Calculated properties

In the lab, unstrained Mn3NPt (Pm-3m) shows a volume of 12.53 Å³/atom (diffraction).
Q: What does DFT (PBEsol) give for Mn3NPt in P-4m2, No. 115 (-2.4% biaxial strain in the (001) plane)?
A: The volume is 11.0 Å³/atom.

Q: What does MACE-MPA-0 (machine-learned potential) give for AlAs3In2 in P3m1, No. 156?
A: The volume is 27.4 Å³/atom.

Q: What does r2SCAN+D3(BJ) give for S7Se3Sn5 in P3m1, No. 156 (P3m1 order with 10% unlike pairs)?
A: The volume is 23.9 Å³/atom.

Task: estimate the DFT (PBE) result for AuGaSeTe in P4/mmm, No. 123.
Answer: volume 23.0 Å³/atom